DFT (r2SCAN) run on TiTaNi2Al3Si [Pmm2] finished: incompressibility = 157 GPa
hybrid DFT (HSE06) run on (010) Ga3Al2As4Sb surface [Cm], d_slab = 4.1 Å finished: calculated direct band gap = 2.395 eV
hybrid DFT (HSE06) run on Cu2SnS3 [Imm2], (010) surface, 22.8 Å film finished: IP = 5.38 eV; vs experiment: Cu2SnS3 (Cc): ionisation energy = 5.18 eV (powder, photoemission yield spectroscopy)
PBEsol+SOC run on MgAl2O4 [Cmcm], tantalum incorporated on the magnesium sublattice (Ta_Mg), 1-in-10 replacement finished: total magnetic moment per cell = 0.995 μ_B, max. atomic spin moment ms = 0.668 μ_B, max. abs. orbital moment on a single atom = 0.168 μ_B
hybrid DFT (HSE06) run on (100) Pd2Zn5 surface [P4/mbm], d_slab = 8.7 Å finished: vacuum work function = 4.35 eV
r²SCAN+D3(BJ) run on TaW2MoS8 [Cm], arsenic incorporated on the sulfur sublattice (As_S) (site 1 of 8), 1-in-32 replacement finished: density of states within about 0.4 eV of the Fermi energy = 0.331 states/eV per atom
r²SCAN+D3(BJ)-ATM run on Mo3VS7Te [Pm], antimony incorporated on the sulfur sublattice (Sb_S) (site 7 of 7), 1-in-14 replacement finished: density of states within about 0.4 eV of the Fermi energy = 0.333 states/eV per atom
DFT (r2SCAN) run on Sc2ZrCoCu2Al3 [Amm2] finished: density of states within about 0.4 eV of the Fermi energy = 0.789 states/eV per atom
DFT (r2SCAN) run on TiCoNi2Al2, film with its surfaces parallel to the (010) planes, thickness ≈ 12 Å, indices referred to the ordered cell, Cu substituted for the outermost Al finished: density of states within about 0.2 eV of the Fermi energy = 0.638 states/eV per atom
WC run on Mg4Pt2GaGe, film with its surfaces parallel to the (11-20) planes, ~11 Å thick, indexed on the ordered crystal's axes (remark: doubtful) finished: density of states within about 0.2 eV of the Fermi energy = 0.388 states/eV per atom
DFT (PBEsol) run on La5As4Bi [R-3m] finished: density of states within about 0.2 eV of the Fermi energy = 0.215 states/eV per atom, Hill-averaged shear modulus GH = 36.84 GPa, VRH Young's modulus = 93.47 GPa, elastic stiffness c11 = 112.0 GPa, elastic stiffness c12 = 36.79 GPa, elastic stiffness c13 = 51.68 GPa
hybrid DFT (HSE06) run on (010) TiSi surface [Cmcm], d_slab = 9.3 Å finished: density of states within about 0.2 eV of the Fermi energy = 0.513 states/eV per atom
DFT (r2SCAN) run on Hf2NiAg3 [P4mm] (remark: doubtful: a missing or small moment may come from starting with too little spin, or none) finished: max. atomic spin moment ms = 0.000 μ_B
hybrid DFT (HSE06) run on Cs2Na2LiBr5 [C2/m] (remark: doubtful: the cell and its end members may not have kept one structure) finished: E_mix (ref. Cs2Li3Br5 and Cs2Na3Br5, both C2/m) = 35.92 meV per atom
MACE-MPA-0+D3(BJ) (machine-learned potential) run on Hg2SnGeAs3P [P1] finished: formation energy per atom = 0.06 eV/atom
DFT (r2SCAN) run on Fe2CoPtNi2 [P4mm], (110) surface, 3.6 Å film (remark: doubtful: it includes the strain energy of another functional's geometry) finished: surface energy σ = 2.24 J/m2